Computed values

CdSnO3 in Pnma by r2SCAN meta-GGA → modulus of rigidity 83 GPa, E-modulus 216 GPa
ScNiAl2 in Pnma, #62 by DFT (PBE) → magnetization M 0.0 Bohr magnetons per atom
TmNiBeSi in Cmc21, #36 by DFT (PBE) → modulus of rigidity 60 GPa, E-modulus 153 GPa
Li4Ag2Ga in Cmmm, #65 by r²SCAN+rVV10 → theoretical density 4.31 g/cm³, formation energy ΔEcp relative to the most competing phases 56 meV per atom, cohesive energy 2.42 eV per atom, total density of states (TDOS) at EF 0.32 per eV per atom
K2PtBr6 in P21/c by DFT (PBE) → cell volume per atom 33 Å3/atom [experiment: K2PtBr6 (Fm-3m): volume 30.80 Å³/atom (diffraction)]
Eu3Ga4Si2 in P-62m by r2SCAN meta-GGA → cell volume per atom 23 Å3/atom
Sc2Ti2O5Se2 in I4/mmm, #139 by HSE06 hybrid DFT → enthalpy of formation -2.9 eV per atom
HgAuF4 in P-1 by r2SCAN meta-GGA → theoretical density 8.13 g/cm³, formation energy ΔEcp relative to the most competing phases 60 meV per atom, cohesive energy 2.53 eV per atom
(H3O)Na3(SO4)2·H2O in P1, #1 by r2SCAN meta-GGA → theoretical density 1.92 g/cm³, formation energy ΔEcp relative to the most competing phases 33 meV per atom, cohesive energy 4.00 eV per atom
Sc5NiPb3 in P63/mcm by r2SCAN meta-GGA → magnetization M 0.0 Bohr magnetons per atom
strontium silicofluoride in Fm-3m, #225 by r2SCAN meta-GGA → theoretical density 2.77 g/cm³, formation energy ΔEcp relative to the most competing phases 42 meV per atom, cohesive energy 5.23 eV per atom
SrRh3Cd2 in P6/mmm, #191 by r2SCAN meta-GGA → magnetization M 0.0 Bohr magnetons per atom
K3Mo6Te6F in P-6m2, #187 by r²SCAN+rVV10 → theoretical density 5.18 g/cm³, cohesive energy 4.23 eV per atom
Th2ReOs3 in P63/mmc, #194 by r2SCAN meta-GGA → modulus of rigidity 28 GPa, E-modulus 81 GPa
FeSi-type OsSi in P213 by DFT (PBE) → K0 210 GPa
TlAuS in Cmcm by r²SCAN+rVV10 → calculated minimum direct band gap 0.72 eV